Computed values

cubic Sc4C3 (#220)
functional: evGW0 from r2SCAN
minimum direct band gap (evGW0): 0.97 eV

hexagonal dirubidium disulfide (#189)
functional: evGW0 from r2SCAN
minimum direct band gap (evGW0): 4.61 eV

chalcopyrite cadmium tin diphosphide (#122)
functional: evGW0 from r2SCAN
minimum direct band gap (evGW0): 1.18 eV
expt.: band gap = 1.17 eV

orthorhombic HfSnS3 (#62)
functional: evGW0 from r2SCAN
minimum direct band gap (evGW0): 2.16 eV

KSi3As3 (Pbam)
functional: evGW0 from r2SCAN
minimum direct band gap (evGW0): 2.52 eV

tetragonal HgCdTe2 (#115)
functional: evGW0 from r2SCAN
minimum direct band gap (evGW0): 0.79 eV

orthorhombic monosodium cyanamide (#57)
functional: evGW0 from r2SCAN
minimum direct band gap (evGW0): 7.72 eV

Sn3GeO8 (Immm)
functional: evGW0 from r2SCAN
minimum direct band gap (evGW0): 3.21 eV